Simulation summary

According to optB86b-vdW, GeSe (Pmc21) (without spin polarization) has a mean atomic volume of 24 Å^3/atom. When GeSe (Pnma) is measured, the volume is 22.57 Å³/atom (diffraction). At the PBEsol+U, of the electrons alone, at long wavelengths level, Cr2P2O7 (C2/c) shows a birefringence magnitude of 0.082 and a refr. index of 1.795. According to r²SCAN, the (10-12) facet of RuTc3Sc2 (P63/mmc) has a γ_surf of 2.4 J/m^2. At the the bands' velocities (r²SCAN, with PBEsol's spin-orbit correction) level, IrRhP (F-43m) (spin-orbit: if heavy) shows a ħω_p (r2SCAN, incl. any SOC correction) of 7.13 eV. At the r²SCAN level, ZnTi4ScB4N (Pmmm) shows a modulus of rigidity (G) of 167 GPa and a Young's modulus of 390 GPa. At the HSE06, on the structure from r²SCAN+U, of the electrons alone, at long wavelengths level, VTiO4 (P-421m) shows a refr. index of 2.613 and a birefringence magnitude of 0.043. According to HSE06+D3, AsTeBr (R3m) (remark: without LO-TO splitting) has a top zone-centre optical mode of 251 cm-1. At the r²SCAN level, FeTe2 (Pa-3) shows a mean atomic volume of 25 Å^3/atom. Experimentally, FeTe2 (Pnnm) has a volume of 21.44 Å³/atom (diffraction). According to an optimally tuned hybrid (PBE-based, with a spin-orbit correction), Ca2SrO3 (P-3m1) has a calculated direct–fundamental bandgap difference (optimally tuned hybrid functional) of 0.31 eV. According to HSE06, CsGe8H (P2/m) has a calculated minimum direct band gap of 0.96 eV. According to Boltzmann equation in PET-MAD, on a structure that the potential relaxed and DFT didn't, ordered NaTa0.5Nb0.5O2 (P-6m2) (temperature: 300) has a relative weight of the Wigner coherence term in κ_lat at 300 K (BTE with an ML interatomic potential) of 0.43 %, a four-phonon scattering fraction for heat-carrying phonons at 300 K (BTE, MLIP) of 6.9 %, a κ-weighted median phonon MFP (MLIP, BTE, 300 K) of 56.9 nm, a κph(300 K) along a from Boltzmann transport with a machine-learned force field of 45.20 W m-1 K-1, a κL along b at 300 K (BTE, MLIP) of 45.20 W m-1 K-1 and a c-axis lattice thermal conductivity at 300 K from the Boltzmann transport equation with a machine-learned potential of 5.90 W m-1 K-1. According to r²SCAN, MgAg2GeS4 (Pc) has a magnetic moment of 0.0 Bohr magnetons per atom.